DFT results

With r²SCAN, we obtain for Tl2SeO4 (No. 62) (remark: without LO-TO splitting) a top zone-centre optical mode of 860 cm^-1.

With r²SCAN+U, we obtain for ZnNiF5 (C2/c) (remark: without LO-TO splitting) a top zone-centre optical mode of 644 cm^-1.

Calculations on CaCuVTe3 (No. 11) with r²SCAN+rVV10 (remark: without LO-TO splitting) yield a top zone-centre optical mode of 208 cm^-1.

With r²SCAN+U, we obtain for ScWMoO6 (No. 163) (remark: without LO-TO splitting) a top zone-centre optical mode of 802 cm^-1.

With r²SCAN, we obtain for SrZnPdF6 (P312) (remark: without LO-TO splitting) a top zone-centre optical mode of 436 cm^-1.

With r²SCAN+rVV10, we obtain for SnAs4Te7 (P-3m1) (remark: has imaginary modes; without LO-TO splitting) a top zone-centre optical mode of 198 cm^-1.

Calculations on TlVO3 (No. 57) with r²SCAN (remark: without LO-TO splitting) yield a top zone-centre optical mode of 977 cm^-1.

With r²SCAN, we obtain for defect chalcopyrite HgAl2Se4 (No. 82) (remark: without LO-TO splitting) a top zone-centre optical mode of 374 cm^-1.

With r²SCAN, we obtain for Cd2Os(CN)6 (No. 162) (remark: without LO-TO splitting) a top zone-centre optical mode of 2169 cm^-1.

With r²SCAN+rVV10, we obtain for CuC4N2H4Cl2 (C2/m) (remark: without LO-TO splitting) a top zone-centre optical mode of 3229 cm^-1.

Calculations on C5H4O4 (No. 63) with r²SCAN+rVV10 (remark: without LO-TO splitting) yield a top zone-centre optical mode of 3240 cm^-1.

With r²SCAN, we obtain for AgCu2PS4 (No. 31) (remark: without LO-TO splitting) a top zone-centre optical mode of 501 cm^-1.

With r²SCAN, we obtain for trigonal LiNbO3 (remark: without LO-TO splitting) a top zone-centre optical mode of 889 cm^-1. When LiNbO3 (R-3) is measured, the highest zone-centre phonon is 738 cm⁻¹ (powder, Raman scattering).

Calculations on Ag2PO3F (No. 15) with r²SCAN (remark: without LO-TO splitting) yield a top zone-centre optical mode of 1090 cm^-1.

With r²SCAN+U, we obtain for Sr4V3O10 (No. 71) (remark: has imaginary modes; without LO-TO splitting) a top zone-centre optical mode of 622 cm^-1.

With r²SCAN, we obtain for Na2Ca3B5O8(SO4)2(OH)2Cl (No. 15) (remark: without LO-TO splitting) a top zone-centre optical mode of 3638 cm^-1.